fluorapatite (Ca5(PO4)3F): calculated and measured properties

Debye temperature
- calculated, r²SCAN: 535 K
- expt.: 550 K (calorimetric, low-temperature heat capacity)

Electronic dielectric constant
- calculated, r²SCAN shifted to the HSE06 gap: 2.72
- calculated, r²SCAN: 2.76
- calculated, HSE06: 2.67
- expt.: 2.66 (apatite, in the basal plane)
- expt.: 2.67 (apatite, along c)

C44
- calculated, HSE06: 34.5 GPa
- calculated, vdW-DF-cx: 31.7 GPa
- calculated, r²SCAN+D4: 34.9 GPa
- calculated, PBE0: 34.6 GPa
- calculated, BEEF-vdW: 34.9 GPa
- calculated, r²SCAN: 35.6 GPa
- calculated, SCAN: 42 GPa
- calculated, GGA-PBE: 30.9 GPa
- calculated, r²SCANh: 36.3 GPa
- calculated, r²SCAN0: 38 GPa
- calculated, r²SCAN+D3: 34.8 GPa
- calculated, revPBE: 33.2 GPa
- calculated, r²SCAN+rVV10: 35.7 GPa
- calculated, revTPSS: 37.1 GPa
- expt.: 41.5 GPa (fluorapatite, single crystal, 298 K, natural crystal, ultrasonic pulse superposition)
- expt.: 43.7 GPa (fluoroapatite, single crystal, fitted to leaky surface wave velocities, line-focus acoustic microscopy)
- expt.: 42.5 GPa (fluoroapatite, single crystal)